DFT results

compound  symmetry  case  theory  remark  result  experiment
Cu$_{5}$Mo  R-3c, No. 167  (0001)-plane biaxial strain: +1.5%  PBEsol  -  D(E) averaged from about 0.4 eV below to about 0.4 eV above E$_{F}$ 0.786 states/eV per atom; energy relative to the unstrained structure 6.321 meV/atom; mean in-plane stress σ$_{∥}$ (positive = tensile) 4.894 GPa  -
ordered Y$_{3}$Al$_{0.5}$Ga$_{0.5}$N$_{4}$  C2/m, No. 12  at the lattice parameters of Y$_{6}$ScGaN$_{8}$  LDA  doubtful  conduction-band effective mass 0.25 m_e  -
rock-salt sodium bromide  -  (001)-plane biaxial strain: -3.6%, cell clamped out of plane  PBEsol  without LO-TO splitting  highest Γ-point phonon frequency 179 1/cm  NaBr (Fm-3m): highest zone-centre phonon 135 cm⁻¹ (film, far-infrared transmission)
Zr3Al3C5  P63/mmc  +1% biaxial strain in the (0001) plane  r2SCAN  -  lattice parameter a 3.382 Å; c 27.50 Å; volumetric mass density 5.056 g cm⁻³; average distance from each atom to its closest neighbor 2.154 Å; shortest center-to-vertex distance in the Zr coordination polyhedron 2.316 Å; longest Zr–neighbour distance in the first coordination sphere 2.506 Å  unstrained Zr3Al3C5 (P63/mmc): a = 3.347, c = 27.642 Å (powder, X-ray diffraction), density 5.02 g/cm³ (ceramic)
W2AlN3  P-6m2  -  PBEsol  -  D(E) averaged from about 0.2 eV below to about 0.2 eV above E$_{F}$ 0.287 states/eV per atom  -
Zn$_{4}$P$_{2}$S  P4/mmm, No. 123  -  MACE-MPA-0 (machine-learned potential)  -  B$_{0}$ 66 GPa  -
Ga-jadeite (GaNaSi$_{2}$O$_{6}$)  -  under uniaxial strain of +1.5% in the [010] direction  PET-OMat-S+D3(BJ) (machine-learned potential)  -  energy relative to the unstrained structure 1.179 meV/atom; axial stress under uniaxial loading (tensile positive) 2.365 GPa  -
gallium mononitride  P6$_{3}$/mmc, No. 194  -  r2SCAN+rVV10  -  conduction-band effective mass 0.20 m_e  GaN (wurtzite, P63mc): electron mass 0.23 m_e (infrared spectroscopy)